Calculated properties

compound, symmetry, case, measured, functional, remark, result
SnGeO₄, "P2₁/c, #14", "(010)-oriented surface, 4.7 Å thick layer", -, PBE0@PBE, -, ionization potential 9.93 eV
MoZrN₂, "P6̄m2, #187", "(112̄0)-oriented surface, 4.5 Å thick layer", -, PBEsol, -, WF 3.56 eV
Ga₃In₃AsSb₅, "Cm, #8", -, -, PBE, -, "energy of mixing ΔE_mix (reference states: Ga₆AsSb₅ and In₆AsSb₅, both in space group Cm) 10.73 meV/atom"
theta-CuAl₂, -, "(100)-oriented surface, 9.1 Å thick layer", -, PET-OMat-S (machine-learned potential), -, surface formation energy 1.23 J m⁻²
SnHfSe₂Te₂, "Pm, #6", -, -, LDA, -, density of states within about 0.2 eV of the Fermi energy 0.269 states/eV per atom
AlInNSb, "P3m1, #156", "(112̄0)-oriented surface, 3.9 Å thick layer", -, PBE, -, calculated electronic band gap 1.54 eV
B₃N₂P, "P3m1, #156", "sulfur substituting for phosphorus, 1 of 4 replaced", -, r2SCAN+rVV10, -, density of states within about 0.4 eV of the Fermi energy 0.085 states/eV per atom
FeSbS, "P2₁/c, #14", "(010)-oriented surface, 5.8 Å thick layer", -, PBEsol, doubtful, EA 4.72 eV
NbTa₃N₄O₄, "Cm, #8", "titanium substituting for tantalum (site 1 of 3), 1 of 12 replaced", -, r2SCAN, -, total spin magnetic moment of the cell 1 Bohr magnetons; maximum local spin moment 0.215 Bohr magnetons
AlScSe₃, "P3m1, #156", "cadmium substituting for aluminum, 1 of 7 replaced", -, LAK, doubtful: it includes the strain energy of another functional's geometry, ΔE_sub 0.91 eV
tetragonal LaC2, I4/mmm, -, -, PBEsol, -, density of states within about 0.2 eV of the Fermi energy 0.332 states/eV per atom; mean carrier speed at the Fermi energy 7.460 10⁵ m/s
AlRu₂Ti, "P4/mmm, #123", -, -, PBE, doubtful: it includes the strain energy of another functional's geometry, E_form -0.72 eV atom⁻¹
Hf2SiSn, P21/m, "(010) surface, 5.9 Å film", -, PBE, doubtful: it includes the strain energy of another functional's geometry, surface formation energy 1.34 J m⁻²
Ni₃Pd, -, "(110)-oriented slab, approx. thickness: 8 Å, orientation: {111} (parent cubic basis), substitution: In for outermost Pd", -, r2SCAN, doubtful, WF 4.72 eV
wurtzite zinc monoxide, -, "(101̄0)-oriented surface, 8.5 Å thick layer", ionisation energy 7.82 eV ((10-10) face), PW91, -, ionization potential 5.96 eV
SnSi₃, "Fmm2, #42", "(010)-oriented surface, H-passivated thin film, t = 14.4 Å", -, PBEsol, -, excess energy per unit surface area vs. the bulk and free H₂ molecules 0.311 J m⁻²
Sb₂Se₂Te, "R3m, #160", -, -, PET-OMAD-S+D3(BJ) (machine-learned potential), -, E_form -0.22 eV atom⁻¹
Ti₄S₄TeSe₃, "P3m1, #156", -, -, r2SCAN+D3(BJ)-ATM+SOC, -, calculated electronic band gap 0.00 eV
GaBSb₂, "P4̄m2, #115", "neutral boron interstitial, 64-atom host supercell, chemical potentials taken from the elemental phases", -, SevenNet-0+D3(BJ) (machine-learned potential), -, formation energy E_f 2.07 eV
Al₂CuNiPt, "P3m1, #156", "neutral copper vacancy defect, 30-atom host supercell, chemical potentials taken from the elemental phases", -, PBEsol, -, formation energy E_f 1.03 eV
wurtzite AlN, P63mc, "(10-10) surface, 5.4 Å film", "AlN (wurtzite, P63mc): electron affinity 1.9 eV (298 K)", HSE06@PBE, -, EA 2.82 eV
LaTaO₄ (lanthanum orthotantalate), "I4̄m2, #119", "(100)-oriented surface, 10.0 Å thick layer", -, MACE-MPA-0 (machine-learned potential), -, surface formation energy 0.66 J m⁻²
wurtzite boron nitride, -, "(101̄0)-oriented surface, 8.9 Å thick layer", -, revPBE, -, ionization potential 6.34 eV
Hg₂STe, "R3m, #160", "antimony substituting for tellurium, 1 of 7 replaced", -, LDA, doubtful: it includes the strain energy of another functional's geometry, ΔE_sub 0.73 eV
GeSiO₄, "C222₁, #20", -, -, PBE0@PBE, -, calculated maximum bandgap in the neighbourhood of the Fermi energy 7.216 eV; calculated energy gap between occupied and unoccupied states 7.216 eV
Ti₅C₂N₃, "Immm, #71", "(010)-oriented surface, 8.5 Å thick layer", -, PBE, -, surface formation energy 1.31 J m⁻²
Co₃Ru₃NbTa, "P4mm, #99", -, -, r2SCAN, -, density of states within about 0.4 eV of the Fermi energy 1.036 states/eV per atom
Ga₄Se₃S, "Cm, #8", "nanosheet, 2-layer", -, GLLB-SC, -, m_e* 0.25 m_e
SnGe, "P6₃mc, #186", "aluminum substituting for tin, 1 of 18 replaced", -, PBEsol, -, density of states within about 0.4 eV of the Fermi energy 0.114 states/eV per atom
GeBi₂Te₄, "R3m, #160", "nanosheet, 1L", -, PBE, doubtful, ionization potential 5.21 eV
NbYC₂, "R3̄m, #166", "neutral niobium antisite on the yttrium site, 28-atom simulation cell", -, PBE, -, average outward displacement of the defect's nearest neighbors -0.138 Å; displacement d_max of the most displaced host atom 0.139 Å
W₃MoZr₂N₆, "Cm, #8", -, -, r2SCAN, -, "density of states within about 0.4 eV of the Fermi energy 0.267 states/eV per atom; energy of mixing ΔE_mix (reference states: ZrMo₂N₃ and ZrW₂N₃, both in space group Cmc21) -1.786 meV/atom"